First-principles data

formula  symmetry  case  theory  remark  result  observed
Rb₃KH₂F₂  I4/mmm, no. 139  neutral F-site vacancy (V_F), cell size N_atoms = 32  HSEsol  -  calculated largest energy gap near the Fermi level 2.580 eV; calculated occupied-unoccupied gap 1.107 eV; net spin magnetic moment per cell 1 Bohr magnetons; maximum spin magnetic moment on a single atom 0.015 Bohr magnetons  -
B1 RbH  -  neutral interstitial H (Hᵢ), cell size N_atoms = 32  HSE06@PBE  -  calculated largest energy gap near the Fermi level 2.563 eV; calculated occupied-unoccupied gap 0.996 eV; net spin magnetic moment per cell 1 Bohr magnetons; maximum spin magnetic moment on a single atom 0.029 Bohr magnetons  undoped RbH (Fm-3m): optical gap = 4.91 eV (at an unstated temperature, by optical transmission)
PbF₂  Immm, no. 71  Cu incorporated on the Pb sublattice (Cu_Pb), +1.6% (110) epitaxial strain, dopant fraction 1/8  PBEsol  -  calculated largest energy gap near the Fermi level 2.927 eV; calculated occupied-unoccupied gap 0.540 eV  undoped PbF2 (Fm-3m): band gap = 5.84 eV (298 K, reflectance)
ordered Al₁.₅Ga₀.₅O₃  R3, no. 146  -  HSE06  -  calculated largest energy gap near the Fermi level 6.728 eV; calculated occupied-unoccupied gap 6.728 eV  Al1.5Ga0.5O3 (alloy, R-3c): band gap = 7.88 eV (film, XPS energy-loss onset)
β-NaFeO2-type MgSiN₂  -  Sb incorporated on the Si sublattice (Sb_Si), substituted fraction x = 1/8  PBE+D3  -  calculated largest energy gap near the Fermi level 2.181 eV; calculated occupied-unoccupied gap 0.327 eV  undoped MgSiN2 (Pna21): band gap = 5.6 eV (X-ray emission and absorption)
HfGeO₄  Cmmm, no. 65  neutral Hf-site vacancy (V_Hf), cell size N_atoms = 24  r2SCAN  -  calculated largest energy gap near the Fermi level 1.772 eV; calculated occupied-unoccupied gap 0.000 eV  -
SnSb₂Te₄  R-3m, no. 166  -  MS2  -  calculated largest energy gap near the Fermi level 0.262 eV; calculated occupied-unoccupied gap 0.262 eV  -
KBBF (KBe2BO3F2)  R32  -  revPBE  -  calculated largest energy gap near the Fermi level 6.333 eV; calculated occupied-unoccupied gap 6.333 eV  optical gap = 8.45 eV (UV absorption edge)
CdCl2  R-3m  Sb substituting for Cd, 25% Sb  LDA  -  calculated largest energy gap near the Fermi level 1.872 eV; calculated occupied-unoccupied gap 0.097 eV  undoped CdCl2 (R-3m): band gap = 6.4 eV (single crystal, near-normal-incidence reflectance)
SnSe2  -  sheet  PBE+D3  -  calculated largest energy gap near the Fermi level 0.787 eV; calculated occupied-unoccupied gap 0.787 eV  -
WS2  -  Se substituting for S in a sheet, 1 in 24  HSE06  -  calculated largest energy gap near the Fermi level 2.285 eV; calculated occupied-unoccupied gap 2.285 eV  -
SiO₂  P1, no. 1  P incorporated on the O sublattice (P_O) (site 1 of 8), substituted fraction x = 1/16  HSE06@PBE  doubtful  calculated largest energy gap near the Fermi level 2.824 eV  undoped SiO2 (phase not stated): band gap = 9.0 eV (300 K)
ordered Sb₂S₁.₅Te₁.₅  P1, no. 1  -  PBE0@PBE  -  calculated largest energy gap near the Fermi level 1.145 eV; calculated occupied-unoccupied gap 1.145 eV  -
GeSiO4  Pmmm  -  PBEsol+D3  -  calculated largest energy gap near the Fermi level 2.936 eV; calculated occupied-unoccupied gap 2.936 eV  -
ordered AlSb₀.₅As₀.₅  P-4m2, no. 115  neutral Sb-on-As antisite (Sb_As), cell size N_atoms = 32  HSE06@PBE  -  calculated largest energy gap near the Fermi level 1.365 eV; calculated occupied-unoccupied gap 1.365 eV  -
kesterite Cu₂ZnSnS₄  -  Mg incorporated on the Cu sublattice (Mg_Cu) (site 2 of 2), substituted fraction x = 1/8  PBE  -  calculated largest energy gap near the Fermi level 0.581 eV; calculated occupied-unoccupied gap 0.000 eV  -
ordered Mo₀.₅W₀.₅Se₂  P-6m2, no. 187  neutral Se-site vacancy (V_Se) (next to 3 W), cell size N_atoms = 24  PBE+D3(BJ)  -  calculated largest energy gap near the Fermi level 0.551 eV; calculated occupied-unoccupied gap 0.551 eV  Mo0.5W0.5Se2 (monolayer, P63/mmc): optical gap = 1.63 eV (monolayer, 12 K, photoluminescence)
CsRbSnI₆  F-43m, no. 216  Sb incorporated on the Sn sublattice (Sb_Sn), substituted fraction x = 1/4  PBE0  -  calculated largest energy gap near the Fermi level 1.423 eV; calculated occupied-unoccupied gap 0.679 eV; net spin magnetic moment per cell 1 Bohr magnetons; maximum spin magnetic moment on a single atom 0.041 Bohr magnetons  -
ordered ZnS₀.₅Se₀.₅  P3m1, no. 156  neutral Zn-site vacancy (V_Zn) (next to 1 S and 3 Se), -3% biaxial strain in the (0001) plane, 36-atom supercell  HSE06  -  calculated largest energy gap near the Fermi level 1.953 eV; calculated occupied-unoccupied gap 0.514 eV; net spin magnetic moment per cell 2 Bohr magnetons; maximum spin magnetic moment on a single atom 0.294 Bohr magnetons  -
Ga₂AlPAs₂  I-4m2, no. 119  neutral Ga-site vacancy (V_Ga), +2% biaxial epitaxial strain on (001) (ordered-phase indexing), 30-atom simulation cell  PBE  -  calculated largest energy gap near the Fermi level 0.730 eV; calculated occupied-unoccupied gap 0.000 eV  -
CaO  I4/mmm, no. 139  Na incorporated on the Ca sublattice (Na_Ca), +3% (001) epitaxial strain, dopant fraction 1/16  HSE06  -  calculated largest energy gap near the Fermi level 5.162 eV; calculated occupied-unoccupied gap 0.000 eV  undoped CaO (Fm-3m): band gap = 6.9 eV (direct, from optical data)
monoclinic HfO₂  -  F incorporated on the O sublattice (F_O) (4-fold site), dopant: F, 12.5%  TPSS  -  calculated largest energy gap near the Fermi level 3.559 eV; calculated occupied-unoccupied gap 0.184 eV  undoped HfO2 (monoclinic, P21/c): band gap = 5.7 eV
SrSe  Fm-3m, no. 225  -  LDA  -  calculated largest energy gap near the Fermi level 1.878 eV; calculated occupied-unoccupied gap 1.878 eV  optical gap = 3.73 eV (NaCl type, 300 K, absorption edge)
AlHf₂VO₈  I-4, no. 82  neutral Hf-site vacancy (v_Hf) (site 1 of 2), cell size N_atoms = 24  PBE  -  calculated largest energy gap near the Fermi level 1.467 eV; calculated occupied-unoccupied gap 0.000 eV  -
BaSrTi₂O₆  Pm, no. 6  -  PBE  -  calculated largest energy gap near the Fermi level 1.855 eV; calculated occupied-unoccupied gap 1.855 eV  BaSrTi2O6 (alloy, Pm-3m): band gap = 3.46 eV (film, optical absorption edge)
CdZnIn₄O₈  F-43m, no. 216  -  LAK  -  calculated largest energy gap near the Fermi level 1.925 eV; calculated occupied-unoccupied gap 1.925 eV  -
HfNBr  Pmmn, no. 59  neutral N-on-Br antisite (N_Br), cell size N_atoms = 24  optB88-vdW  -  calculated largest energy gap near the Fermi level 1.394 eV; calculated occupied-unoccupied gap 0.201 eV  -
Ga₃PAsSb  Imm2, no. 44  neutral P-on-Sb antisite (P_Sb), cell size N_atoms = 30  PBE+D3(BJ)  -  calculated largest energy gap near the Fermi level 0.454 eV; calculated occupied-unoccupied gap 0.454 eV  -
InAl2P3  Pmm2  -  PBEsol  -  calculated largest energy gap near the Fermi level 1.378 eV; calculated occupied-unoccupied gap 1.378 eV  -
γ-CuBr  F-43m, no. 216  -  PBE0  -  calculated largest energy gap near the Fermi level 2.858 eV; calculated occupied-unoccupied gap 2.858 eV  band gap = 3.08 eV (γ, 0 K, direct)
HfSiC₂  P6₃mc, no. 186  -  HSE06@PBE  -  calculated largest energy gap near the Fermi level 1.716 eV; calculated occupied-unoccupied gap 1.716 eV  -
CsRbO  I-4m2, no. 119  -0.5% biaxial strain in the (001) plane  HSE06@PBE  -  calculated largest energy gap near the Fermi level 3.132 eV; calculated occupied-unoccupied gap 3.132 eV  -